First-principles data

crystal	symmetry	system	functional	remark	result	experimental value
Y2Sc4InN7	C2/m	neutral scandium vacancy (V(Sc)) (site 1 of 2), 42-atom supercell	HSE06	-	calculated max. energy gap near EF 1.313 eV; calculated occupied-unoccupied gap 0.000 eV; net spin magnetization integrated over the cell 3 μ_B; largest local spin magnetic moment μ_spin 0.532 μ_B	-
LiYS2	I41/amd	neutral yttrium vacancy (V(Y)), 32-atom supercell	r2SCAN+D3(BJ)	doubtful: the moment doesn't fit the electron count, so bands are partly filled on this k-mesh	calculated max. energy gap near EF 2.150 eV; calculated occupied-unoccupied gap 0.000 eV	-
trirutile magnesium tantalate	-	silver replacing magnesium (Ag(Mg)), 1 in every 4 substituted	MN12-SX	doubtful: a hybrid seldom loses a moment, so this one has probably kept a false state from its start	calculated max. energy gap near EF 2.585 eV; calculated occupied-unoccupied gap 0.000 eV; net spin magnetization integrated over the cell 0.000 μ_B; largest local spin magnetic moment μ_spin 0.000 μ_B	undoped MgTa2O6 (P42/mnm): band gap 4.28 eV (absorption edge in optical transmission)
BH3S	Pmc21	-	rVV10	-	calculated max. energy gap near EF 4.530 eV; calculated occupied-unoccupied gap 4.530 eV	-
Hg2Zn3Se3Te2	Cm	-	HSE12	-	calculated max. energy gap near EF 1.074 eV; calculated occupied-unoccupied gap 1.074 eV	-
K2SrSnBr6	R3	-	PBEsol+D3(BJ)	-	calculated max. energy gap near EF 3.287 eV; calculated occupied-unoccupied gap 3.287 eV	-
In3GaAl3P7	Imm2	hafnium replacing indium (Hf(In)) (site 1 of 3), 1 in every 6 substituted	r2SCAN	-	calculated max. energy gap near EF 1.182 eV; calculated occupied-unoccupied gap 0.000 eV	-
YSc6InN8	P4/mmm	neutral Sc vacancy (site 2 of 3), 32-atom cell	HSE06	doubtful: the moment doesn't fit the electron count, so bands are partly filled on this k-mesh	calculated max. energy gap near EF 0.844 eV; calculated occupied-unoccupied gap 0.000 eV; net spin magnetization integrated over the cell 1.75 μ_B; largest local spin magnetic moment μ_spin 0.297 μ_B	-
HgZn2SSe2	P3m1	-	r2SCAN	-	calculated max. energy gap near EF 0.485 eV; calculated occupied-unoccupied gap 0.485 eV	-
Cd7Se3Te4	P1	antimony replacing tellurium (Sb(Te)) (site 2 of 4), 1 in every 8 substituted	HSE06	-	calculated max. energy gap near EF 0.864 eV; calculated occupied-unoccupied gap 0.000 eV	-
ordered Ga0.5Al0.5Sb	R3m	-	r2SCAN	-	calculated max. energy gap near EF 0.827 eV; calculated occupied-unoccupied gap 0.827 eV	-
yttrium disilicate	P21/m	-	AM05	-	calculated max. energy gap near EF 5.412 eV; calculated occupied-unoccupied gap 5.412 eV	-
Sc3In3Ga2N8	C2/m	neutral indium-on-scandium antisite (In(Sc)) (site 2 of 2), 48-atom supercell	HSE06	-	calculated max. energy gap near EF 2.436 eV; calculated occupied-unoccupied gap 2.436 eV	-
TiGaF5	C2/c	Sc substituting for Ti, 1 in 4	SCAN0	doubtful	calculated max. energy gap near EF 3.027 eV	-
gamma-Ba4Ta2O9	P63/m	-	HSEsol	-	calculated max. energy gap near EF 5.568 eV; calculated occupied-unoccupied gap 5.568 eV	-
PtPd2Te3Se3	-	neutral platinum-on-tellurium antisite (Pt(Te)) in a sheet, 36-atom supercell	HSE06	-	calculated max. energy gap near EF 1.121 eV; calculated occupied-unoccupied gap 1.121 eV	-
vanadium pentoxide	Cc	neutral oxygen vacancy (Vac(O)) (site 5 of 5), 28-atom supercell	HSE06	doubtful	calculated max. energy gap near EF 1.826 eV	undoped V2O5 (Pmmn): band gap 2.4 eV
In3AlN4	Pmm2	-	r2SCAN+rVV10	-	calculated max. energy gap near EF 0.573 eV; calculated occupied-unoccupied gap 0.573 eV	-
kusachiite (copper bismuth oxide)	-	-	r2SCANh	not the ground state	calculated max. energy gap near EF 2.015 eV; calculated occupied-unoccupied gap 2.015 eV; largest local spin magnetic moment μ_spin 0.685 μ_B	band gap 1.75 eV, ordered moment 0.63 μB (for Cu, very low temperature)
β-NaFeO2-type magnesium silicon nitride	-	selenium replacing nitrogen (Se(N)) (site 2 of 2), 3.12% Se substitution	HLE17	-	calculated max. energy gap near EF 2.495 eV; calculated occupied-unoccupied gap 1.692 eV	undoped MgSiN2 (Pna21): band gap 5.6 eV (X-ray emission and absorption)
SrAl4O7	C2/c	P substituting for O (site 4 of 4), 1 in 14	r2SCAN+rVV10	doubtful	calculated max. energy gap near EF 1.436 eV	SrAl4O7 (C2/c): optical gap 5.11 eV (powder, doped with 15% Dy3+, combustion synthesis, UV absorption)
MgZn3STe3	Amm2	Br substituting for S, 1 in 4	HSE06	-	calculated max. energy gap near EF 1.481 eV; calculated occupied-unoccupied gap 0.000 eV	-
Ga3Se2S	P3m1	-	HSE06+D3(BJ)	-	calculated max. energy gap near EF 1.790 eV; calculated occupied-unoccupied gap 1.790 eV	-
InGa7P6Sb2	Pm	Sn substituting for Sb (next to 3 Ga and 1 In), 1 in 4	r2SCAN+rVV10	-	calculated max. energy gap near EF 0.213 eV; calculated occupied-unoccupied gap 0.000 eV	-
Sb2SSeI2	Pm	-	HSE06+D3(BJ)	-	calculated max. energy gap near EF 1.399 eV; calculated occupied-unoccupied gap 1.399 eV	-
Rb5AuO2Po	P4/mmm	-	DD-r2SCANH	-	calculated max. energy gap near EF 3.408 eV; calculated occupied-unoccupied gap 3.408 eV	-
rhombohedral perovskite lanthanum aluminate	-	palladium replacing aluminum (Pd(Al)), 1 in every 8 substituted	r2SCAN+rVV10	-	calculated max. energy gap near EF 1.824 eV; calculated occupied-unoccupied gap 0.000 eV	undoped LaAlO3 (R-3c): band gap 5.6 eV (single crystal, optical measurement)
Sc2GeSb2Te7	P-3m1	bismuth replacing tellurium (Bi(Te)) (next to 3 Sc), 1 in every 21 substituted	r2SCAN0	doubtful	calculated max. energy gap near EF 0.592 eV; net spin magnetization integrated over the cell 0.000 μ_B; largest local spin magnetic moment μ_spin 0.001 μ_B	-
Ba3Ru2NiO9	P-3m1	-	HSE12	not the ground state	calculated max. energy gap near EF 2.379 eV; calculated occupied-unoccupied gap 2.379 eV; largest local spin magnetic moment μ_spin 1.804 μ_B	-
Hf2Zr2S7Se	P3m1	-	r2SCAN+rVV10	-	calculated max. energy gap near EF 0.771 eV; calculated occupied-unoccupied gap 0.771 eV	-
CsCaHF2	P4/mmm	barium replacing cesium (Ba(Cs)), 1 in every 8 substituted	r2SCAN	-	calculated max. energy gap near EF 4.615 eV; calculated occupied-unoccupied gap 0.000 eV	-
magnesium heptaboride	Imma	-	HSE06	-	calculated max. energy gap near EF 2.155 eV; calculated occupied-unoccupied gap 2.155 eV	band gap 1.9 eV (single crystal, UV-vis spectroscopy)